First-principles data

PET-OMat-S+D3(BJ) (machine-learned potential) predicts that CuAlS$_2$ (copper aluminum disulfide) in P3m1 has a mean atomic volume of 16 Å^3/atom. As measured, CuAlS2 (I-42d) has a volume of 18.38 Å³/atom (diffraction). PBEsol+DMFT gives ZrTiSi2 in Amm2 a largest lasting magnetic moment of any d shell in the paramagnetic regime of 0.090 Bohr magnetons, a max. d-shell μ$_{inst}$ of 1.628 Bohr magnetons and a quasi-particle mass in units of the bare band mass of 1.096. WC predicts that Mg$_2$Pb$_2$S$_3$Se in Pmm2 (remark: without LO-TO splitting) has a highest phonon wavenumber at q = 0 (without LO–TO splitting) of 333 1/cm. DFT-PBEsol predicts that SrYAuSTe2 in Cmcm has a calculated band gap of 0.6 eV.